Compound  Space group  Case  Method  Remark  Result  measured
AlB5P6  Amm2, no. 38  pressurized to 6 GPa  HSE06  -  theoretical band gap 0.00 eV  -
Al6P5N  P31m, no. 157  -1.2% equibiaxial strain in (0001)  GGA-PBEsol  -  lattice constant a 6.376 Å; lattice constant c 6.131 Å; density 2.545 g/cm³; mean distance to the nearest neighbour 2.161 Å; shortest distance from N to its first shell of neighbours 1.928 Å; longest distance from N to its first shell of neighbours 1.939 Å  -
3R-WS2  R3m, no. 160  -2.25% equibiaxial strain in (0001)  HSE06@PBE  -  theoretical band gap 1.41 eV  unstrained WS2 (3R, R3m): optical gap = 2.07 eV
silver cadmium indium antimonide (AgCdInSb2)  Cmc2_1, no. 36  +1% equibiaxial strain in (001)  PBE+SOC  -  theoretical band gap 0.00 eV  -
scandium yttrium nitride (Sc2YN3)  Immm, no. 71  -  r²SCAN  -  volume 12.6 Å³/atom  -
Sn3Ge3N8  R3, no. 146  -  GGA-PBEsol  -  volume 13.0 Å³/atom  -
cadmium mercury sulfide (Cd2HgS3)  P3m1, no. 156  +2% equibiaxial strain in (0001)  r²SCAN  -  electron effective mass 0.06 m_e  -
Sn3SeTe2  P-3m1  -1.5% biaxial strain in the (0001) plane  PET-OMAD-S (machine-learned potential)  -  energy relative to the unstrained cell 1.997 meV/atom; mean in-plane stress, positive in tension -0.733 GPa  -
iron tin germanide (Fe4SnGe7)  Amm2, no. 38  +2% equibiaxial strain in (100)  GGA-PBE  -  magnetic moment 0.42 μB/atom  -
Ni  -  -  GGA-PBE  doubtful  density 9.020 g/cm³; mean distance to the nearest neighbour 2.482 Å; lattice constant a 3.509 Å; mean distance from the Ni site to its 12 nearest neighbours 2.482 Å  density = 8.9 g/cm³ (fcc, 298 K), a = 3.524 Å (fcc)
Li2Mg2CO  R3m  at 6 GPa  MACE-MPA-0+D3(BJ) (machine-learned potential)  -  volume 10.3 Å³/atom  -
intermetallic LaIn2Sn  P4/mmm, no. 123  +1% equibiaxial strain in (110)  MACE-MPA-0 (machine-learned potential)  -  volume 27.9 Å³/atom  -
Ga3AsSb2  I-4m2, no. 119  -  GGA-PBE  doubtful: it includes the strain energy of another functional's geometry  formation energy -0.20 eV/atom  -
2H-CuAlO2  P63/mmc  -  SevenNet-l3i5 (machine-learned potential)  without LO-TO splitting  highest zone-center phonon 782 cm-1  CuAlO2 (delafossite, R-3m): highest zone-centre phonon = 767 cm⁻¹ (powder, Raman spectroscopy)
barium strontium titanium oxide (BaSrTi2O6)  P4/mmm, no. 123  +1.5% equibiaxial strain in (001)  r²SCAN  -  electron effective mass 0.63 m_e  -
titanium niobium aluminum carbide (Ti3Nb3Al2C4)  P-3m1, no. 164  +3% (10-10) biaxial strain, out-of-plane dimension fixed  GGA-PBE  -  mean distance to the nearest neighbour 2.290 Å; shortest distance from Nb to its first shell of neighbours 2.172 Å; longest distance from Nb to its first shell of neighbours 2.273 Å  -